Calculated properties

MACE-MPA-0 (machine-learned potential) predicts that VNbO4 in I-4m2 has an average volume per atom of 12.9 A^3/atom.

GFN1-xTB (tight binding) gives GaIn4P4As in R3m an average volume per atom of 25.8 A^3/atom.

Experimentally, unstrained SrTiO3 (Pm-3m) has a volume of 11.91 Å³/atom (diffraction). rigid-ion Morse (force field) gives cubic perovskite strontium titanium oxide (+4.5% biaxial strain in the (001) plane) an average volume per atom of 12.7 A^3/atom.

DFT (PBEsol) gives ordered Ga<sub>0.5</sub>Al<sub>0.5</sub>As in P3m1 (+1.5% biaxial strain in the (0001) plane, other dimensions held) a ⟨d<sub>NN</sub>⟩ of 2.485 Å and a shortest center-to-vertex distance in the As coordination polyhedron of 2.483 Å.

GFN1-xTB (tight binding) predicts that ordered Si<sub>0.625</sub>Ge<sub>0.375</sub> in P-43m (at 2 GPa) has an average volume per atom of 22.3 A^3/atom.

DFT (PBE) gives NiPd3Ge4 in Pm (-1.2% biaxial strain in the (001) plane) a D(E) averaged from about 0.2 eV below to about 0.2 eV above E<sub>F</sub> of 0.297 states/eV per atom, a strain energy of 2.492 meV atom⁻¹ and an average in-plane stress (σ<sub>xx</sub> + σ<sub>yy</sub>)/2 (tensile > 0) of -1.998 GPa.

DFT (PBE) gives indium orthotantalate in Cmc2<sub>1</sub> (on the lattice of TlTaO4) a calculated VBM–CBM gap of 1.62 eV.

hybrid DFT (HSE06) gives AlGaMgO<sub>4</sub> in R3m a calculated VBM–CBM gap of 4.71 eV.

DFT (PBE) predicts that CoPd2Ni3 in Amm2 (-3.6% biaxial strain in the (001) plane) has a cell length a of 3.617 Å, a length of lattice vector b of 3.613 Å, a c-axis lattice parameter of 11.17 Å, a theoretical density of 10.19 g/cm^3, a ⟨d<sub>NN</sub>⟩ of 2.487 Å and a shortest center-to-vertex distance in the Pd coordination polyhedron of 2.556 Å.

DFT (PBEsol) predicts that ordered Sn<sub>0.0625</sub>Si<sub>0.4375</sub>Ge<sub>0.5</sub> in P-4m2 (+3% shear strain between [001] and [100]) has a calculated smallest valence-to-conduction band gap at the same k-point of 0.165 eV.

DFT (PBEsol) gives ScInAl<sub>2</sub>N<sub>4</sub> in P2/m an elastic-constant Debye temperature T<sub>D</sub> of 784.2 K.

DFT (PBEsol) predicts that BeLa<sub>3</sub>PS<sub>4</sub> in P-43m (+1.2% biaxial strain in the (111) plane) has a strain energy of 2.578 meV atom⁻¹ and an average in-plane stress (σ<sub>xx</sub> + σ<sub>yy</sub>)/2 (tensile > 0) of 1.419 GPa.

DFT (PBEsol) gives Zn<sub>2</sub>Ga<sub>3</sub>AlO<sub>8</sub> in R-3m (+1.5% biaxial strain in the (0001) plane, other dimensions held) (remark: doubtful) a m<sub>h</sub>* (harmonic average over directions) of 1.440 m_0.

RPBE+D3 predicts that BaAu4Bi2 in R-3m (remark: doubtful: it includes the strain energy of another functional's geometry) has an E<sub>form</sub> of -0.20 eV/atom.

DFT (r2SCAN) gives Sr<sub>2</sub>HfPbO<sub>6</sub> in P4/mmm (remark: doubtful) a m<sub>h</sub>* (harmonic average over directions) of 1.253 m_0.

BLYP gives IrCuAl<sub>2</sub> in P4mm an average volume per atom of 14.9 A^3/atom.

MACE-MPA-0 (machine-learned potential) gives Zn<sub>4</sub>Ga<sub>2</sub>O<sub>7</sub> in P6<sub>3</sub>/mmc a Voigt–Reuss–Hill shear modulus of 45.59 GPa, a polycrystalline Young's modulus (Hill) of 123.9 GPa, a C<sub>11</sub> of 206.6 GPa, a C<sub>12</sub> of 139.1 GPa, a C<sub>13</sub> of 94.21 GPa and a C<sub>33</sub> of 251.7 GPa.

DFT (PBEsol) gives CaHgBi in P-62m a D(E) averaged from about 0.2 eV below to about 0.2 eV above E<sub>F</sub> of 0.347 states/eV per atom.

DFT (PBEsol) gives Ga2NP in Cm (+2% uniaxial strain along [100], other dimensions held) a ⟨d<sub>NN</sub>⟩ of 2.070 Å, a shortest center-to-vertex distance in the P coordination polyhedron of 2.286 Å and a longest P bond length in the first coordination shell of 2.450 Å.

DFT (LDA) predicts that Ca<sub>3</sub>SnI<sub>8</sub> in P3m1 (-0.5% biaxial strain in the (0001) plane) has a strain energy of 0.227 meV atom⁻¹ and an average in-plane stress (σ<sub>xx</sub> + σ<sub>yy</sub>)/2 (tensile > 0) of -0.194 GPa.

DFT (PBE) predicts that RbBa<sub>4</sub>Sb<sub>3</sub>O in I4/mcm (+2% biaxial strain in the (001) plane, other dimensions held) has a ⟨d<sub>NN</sub>⟩ of 2.909 Å, a shortest center-to-vertex distance in the O coordination polyhedron of 2.550 Å and a longest O bond length in the first coordination shell of 2.550 Å.

DFT (PBEsol) gives tungsten mononitride in P6<sub>3</sub>mc a C<sub>13</sub> of 258.3 GPa, a C<sub>33</sub> of 694.1 GPa, a C<sub>44</sub> of 59.63 GPa, a Poisson's ratio (Hill) of 0.392, a longitudinal sound velocity v<sub>l</sub> (polycrystalline) of 5.443 km/s and a polycrystalline transverse sound velocity of 2.296 km/s.

PET-OMat-S (machine-learned potential) gives ordered Hf<sub>0.5</sub>Ti<sub>0.5</sub>O<sub>2</sub> in Pc (+1% biaxial strain in the (001) plane) an average volume per atom of 11.1 A^3/atom.

PBE+D3(BJ) gives BiNbC2 in P63mc (at 1 GPa) a cell length a of 3.454 Å, a c-axis lattice parameter of 14.03 Å, a theoretical density of 7.466 g/cm^3 and a ⟨d<sub>NN</sub>⟩ of 2.117 Å.